According to PET-MAD-S 1.6 (machine-learned potential), trigonal Al₂Cu₂Pt [P3m1] has a shear modulus (Hill average) of 52.25 GPa, a Young's modulus (Hill average) of 138.0 GPa, an elastic constant C11 of 198.0 GPa, an elastic constant C12 of 101.9 GPa, an elastic constant C13 of 68.65 GPa and an elastic constant C33 of 284.9 GPa.
According to PET-MAD-S 1.6 (machine-learned potential), tetragonal NbZrSb [I4/mmm] (+2% biaxial strain in the (100) plane) (remark: without LO-TO splitting) has a top optical phonon of 218 cm-1.
At the PET-OMAD-S (machine-learned potential) level, rhombohedral GaPt₂La [R-3m] shows an elastic constant C44 of 13.49 GPa, a Poisson's ratio (Hill average) of 0.395, a longitudinal speed of sound in a polycrystal of 3.313 km/s, a transverse speed of sound in a polycrystal of 1.382 km/s and an elastic Debye temperature of 169.9 K.
At the DFT-PBEsol level, triclinic GaPS₂Se₂ [P1] shows a shear modulus (Hill average) of 15.41 GPa, a Young's modulus (Hill average) of 37.70 GPa, a Poisson's ratio (Hill average) of 0.223, a longitudinal speed of sound in a polycrystal of 3.388 km/s and a transverse speed of sound in a polycrystal of 2.023 km/s.
At the PET-OMat-S (machine-learned potential) level, trigonal Zn₃Cd₃S₂Se₄ [P3m1] shows a shear modulus (Hill average) of 20.40 GPa, a Young's modulus (Hill average) of 54.05 GPa, an elastic constant C11 of 76.44 GPa, an elastic constant C12 of 39.05 GPa, an elastic constant C13 of 33.60 GPa and an elastic constant C33 of 98.53 GPa.
At the r2SCAN-L level, orthorhombic CdNa₂SiS₂Se₂ [Fmm2] (remark: doubtful: it includes the strain energy of another functional's geometry) shows an energy of formation of -0.92 eV/atom.
According to PET-MAD-S 1.6 (machine-learned potential), tetragonal Zn₃MgS₄ [P-4m2] has a volume of 20.3 Å³/atom.
According to rMS-RPBEl, tetragonal InAlCa [I4/mmm] has a volume of 26.1 Å³/atom.
According to optB88-vdW, zircon-type lutetium phosphate (at 4 GPa) has a volume of 11.3 Å³/atom. In experiments on LuPO4 (I41/amd) at ambient pressure, the volume is 11.45 Å³/atom (diffraction).
According to DFT-PBEsol, pyrophanite (MnTiO3) [R-3] has a lowest optical phonon at the zone centre (negative if imaginary) of 161.0 cm⁻¹.
At the DFT-r2SCAN level, rhombohedral Cd₃Mg₂S₃Se₂ [R3m] (+1.5% biaxial strain in the (0001) plane) (remark: without LO-TO splitting) shows a top optical phonon of 358 cm-1.
At the DFT-HSE06 level, orthorhombic WO₃ (tungsten trioxide) [Pbcn] shows a density of 6.990 g/cm³, a mean distance to the nearest neighbour of 1.775 Å, a shortest distance from W to its first shell of neighbours of 1.758 Å and a longest distance from W to its first shell of neighbours of 2.125 Å. In experiments on it, the density is 7160 kg/m³ (orthorhombic, 298 K).
At the DFT-PBEsol level, GaAl2As3 [Immm] shows a bulk modulus of 86 GPa.
At the rVV10 level, monoclinic CdSn₂O₂Cl₂ [C2/m] shows a volume of 21.6 Å³/atom.
According to DFT-r2SCAN, tetragonal Ca₄RbP₂As [P4/mmm] has a volume of 34.3 Å³/atom.
According to B1WC, monoclinic K₂RbGd₃S₆ [C2/m] has a largest spin moment on one atom of 6.846 μB.